| compound | symmetry | case | experimental value | method | remark | result |
|---|---|---|---|---|---|---|
| trigonal Ni2Sr3H9 | P-3m1, trigonal | - | - | DFT-r2SCAN | - | maximum magnetic moment on an individual atom 0.62 Bohr magnetons; magnetisation μ0M 0.00 T; Fermi-level spin polarization magnitude 0.00 %; energy gain of the FM state over the most stable alternative spin configuration -24 meV per magnetic atom |
| trirutile MgBi2O6 | - | - | band gap 1.8 eV (powder, optical band gap) | DFT-HSE06 | - | theoretical energy band gap 1.0 eV |
| orthorhombic Sn6Zn3Mg2(101) surface | Cmcm, orthorhombic | - | - | DFT-r2SCAN | perhaps lowered by a distortion | surface energy 0.4 J/m2 |
| trigonal VTiGeC | P-3m1, trigonal | double counting: fixed, bands: pbesol, kelvin: 600 | - | PBEsol+DMFT at 600 K with a fixed double counting, paramagnetic | - | paramagnetic DMFT band gap 0.0 eV; DMFT mass enhancement 1.16; γ_DMFT per f.u. 3.9 mJ/(mol K²); DMFT long-time local moment along one axis in the paramagnetic state, maximum over sites 0.13 Bohr magnetons; largest DMFT instantaneous on-site magnetic moment (z component) 1.80 Bohr magnetons |
| L21 InTiNi2(110) surface | - | non-spin-polarized | - | DFT-r2SCAN | - | surface energy 1.6 J/m2 |
| monoclinic In2Ag2GeS6 | Cc, monoclinic | - | - | DFT-r2SCAN | - | ΔEf -0.5 eV per atom |
| orthorhombic RuCuO4 | Pnc2, orthorhombic | - | - | DFT-HSE06 | - | magnetization M 0.0 μB per atom |
| triclinic Cu5Li2Si4O14 | P-1, triclinic | u: 7.8, double counting: following, bands: pbesol, kelvin: 600 | - | PBEsol+DMFT at 600 K with U = 7.8 eV, paramagnetic | - | DMFT long-time local moment along one axis in the paramagnetic state, maximum over sites 0.85 Bohr magnetons; largest DMFT instantaneous on-site magnetic moment (z component) 0.94 Bohr magnetons |
| monoclinic BeLiN | P2_1/c, monoclinic | - | - | DFT-r2SCAN | - | magnetization M 0.0 μB per atom |
| cubic NiMg3O4 | Pm-3m, cubic | element: Ni | - | PBEsol+U+V (U and V by linear response) | - | PBEsol+U+V max. site moment 1.65 Bohr magnetons |
| orthorhombic AlGa2N3(100) surface | Cmc2_1, orthorhombic | - | - | DFT-r2SCAN | - | surface energy 2.0 J/m2 |
| Bi2Fe2Al2O9 | Pbam | - | - | r²SCAN+U | - | ΔEf -2.2 eV per atom |